Computed values

GaAlNP (space group R3m) by GGA-PBEsol -> volume 15 A^3/atom
β-quartz SiO2, -1.5% biaxial strain in the (11-20) plane by GGA-PBEsol -> volume 14 A^3/atom [experiment: unstrained SiO2 (P6222): volume = 13.23 Å³/atom (diffraction)]
HfWC2 (space group R-3m) by r²SCAN -> volume 11 A^3/atom
In2Ga3N5 (space group R3m) by GGA-PBEsol -> volume 13 A^3/atom